Simulation summary

Compound	Symmetry	System	Method	Remark	Electron work function [eV]	measured
MgCuZnO3	P3m1	(11-20) surface, 6.4 Å film	DFT-PBEsol	-	4.98	-
Zintl phase sodium thallide	-	(001)-oriented surface, 13.4 Å film	r²SCAN+SOC	-	3.02	-
B2CoFe2Ni	Fmm2, No. 42	(110)-oriented surface, 7.1 Å film	DFT-PBE	-	4.30	-
graphite (carbon)	P63/mmc, No. 194	2D sheet, 5 layers	DFT-PBEsol	doubtful	4.39	C (graphene, P63/mmc): work function 4.6 eV (monolayer)
NiGe (nickel germanide)	-	(100)-oriented film, about 8 Å thick, with Si for the outermost Ge	DFT (LDA)	-	5.01	-
PdAuSn6Bi2	P2	(001) surface, 17.6 Å film	DFT-PBEsol	-	4.08	-
CsCl-type RuSc	-	(110)-oriented surface, 4.5 Å film	PW91	-	3.86	-
AgCoCu2	P-6m2, No. 187	(11-20)-oriented surface, 6.5 Å film	DFT (r2SCAN)	-	4.36	-
epsilon-iron monosilicide	-	(001)-oriented surface, 6.7 Å film	DFT-PBE	doubtful	4.60	-
CdSnTe2	R-3m, No. 166	(11-20)-oriented surface, 6.7 Å film	DFT (LDA)	-	4.87	-
CCrN2Nb2	Immm, No. 71	(001)-oriented surface, 18.4 Å film	DFT-PBEsol	-	3.51	-
TaN (tantalum nitride)	P-62m, No. 189	(10-10)-oriented surface, 15.1 Å film	DFT-PBE	-	3.86	TaN (phase not stated): work function 4.3 eV (film, approximate, gate metal)
Au3In	Pmmn, No. 59	(100)-oriented surface, 9.4 Å film	DFT-PBE	-	4.83	-
Ti2N	I41/amd	(001) surface, 4.4 Å film	RPBE	-	3.09	-
InPdSn	P3m1, No. 156	(11-20)-oriented surface, 8.6 Å film	DFT-PBE	-	4.06	-
ZrSi2 (zirconium disilicide)	Cmcm, No. 63	(110)-oriented surface, 14.3 Å film	DFT (r2SCAN)	-	3.04	ZrSi2 (Cmcm): work function 3.95 eV